Simulation summary

When Tl4Al3Ge3O12Cl [P63] is calculated with r2SCAN, the computed electronic band gap is 0.49 eV.
We ran HSE06 on Sr2AuSb [#225] and found that its computed electronic band gap is 0.88 eV.
When SrHgPb [#186] is calculated with HSE06, the computed electronic band gap is 0.00 eV.
When LiAgNb2O6 [R3] is calculated with G0W0 with spin-orbit coupling, the computed electronic band gap is 3.82 eV.
When KLiP2O6 [P21/c] is calculated with r²SCAN+rVV10, the computed electronic band gap is 6.09 eV.
We ran r2SCAN on Heusler Ir2MnGa and found that its computed electronic band gap is 0.00 eV.
We ran r2SCAN on K4Al3Si3O12Cl [#218] and found that its computed electronic band gap is 5.20 eV.
When GaSiP [#44] is calculated with DD-r²SCANH with spin-orbit coupling, the computed electronic band gap is 1.72 eV.
We ran r2SCAN on K2Hf(BO3)2 [#147] and found that its computed electronic band gap is 4.88 eV.
We ran r2SCAN on antifluorite Be2B [Fm-3m] and found that its computed electronic band gap is 0.00 eV.
When AgGe2SbTe4 [#65] is calculated with HSE06, the computed electronic band gap is 0.00 eV.
When TaWO5I [#8] is calculated with HSE06, the computed electronic band gap is 0.95 eV.
We ran HSE06 on chromium(II) bromide [#12] and found that its computed electronic band gap is 2.91 eV.
When Tl2Ag2ThTe4 [#12] is calculated with HSE06, the computed electronic band gap is 1.40 eV.
When (H3O)NO3 [R3] is calculated with HSE06, the computed electronic band gap is 5.76 eV.
We ran HSE06 on NaAgSe [#129] and found that its computed electronic band gap is 0.91 eV.
When Pb2Al2Te5 [#164] is calculated with r²SCAN+rVV10, the computed electronic band gap is 0.48 eV.
When antimony trioxide [#56] is calculated with HSE06, the computed electronic band gap is 2.91 eV. Experiment gives Sb2O3 (Pccn) an optical gap of 3.32 eV (taking the transition as direct, at an unstated temperature, by diffuse reflectance, on a powder).
When AlSbSe3 [#36] is calculated with DD-RSH-CAM with spin-orbit coupling, the computed electronic band gap is 2.04 eV.
When Ga2GeSb2Te5 [#164] is calculated with r²SCAN+rVV10, the computed electronic band gap is 0.00 eV.
When ilmenite-type lithium metaarsenate is calculated with HSE06, the computed electronic band gap is 6.00 eV.
When CsYSe2 [#166] is calculated with HSE06, the computed electronic band gap is 2.63 eV.
We ran r2SCAN on InSn2Br4Cl [I4/mcm] and found that its computed electronic band gap is 2.77 eV.
When Cu2InAlTe4 [#82] is calculated with HSE06, the computed electronic band gap is 1.56 eV.
We ran r²SCAN+rVV10 on rutile-type magnesium hydride and found that its computed electronic band gap is 4.34 eV.
When cadmium silicon arsenide [#115] is calculated with HSE06, the computed electronic band gap is 0.31 eV. In experiments on CdSiAs2 (chalcopyrite, I-42d), the band gap is 1.6 eV (298 K).
We ran HSE06 on Ge2(BO3)I [#150] and found that its computed electronic band gap is 3.40 eV.
We ran HSE06 on ZnZrS2Cl2 [#164] and found that its computed electronic band gap is 1.86 eV.
When Sr2CdZn3 [#187] is calculated with PBEsol, the computed electronic band gap is 0.00 eV.
When Ba4Sb2O [#107] is calculated with HSE06, the computed electronic band gap is 1.20 eV.
We ran G0W0 with spin-orbit coupling on Tl2Se3Cl2 [#5] and found that its computed electronic band gap is 2.81 eV.
We ran HSE06 on Lu2CCl2 [R-3m] and found that its computed electronic band gap is 1.71 eV.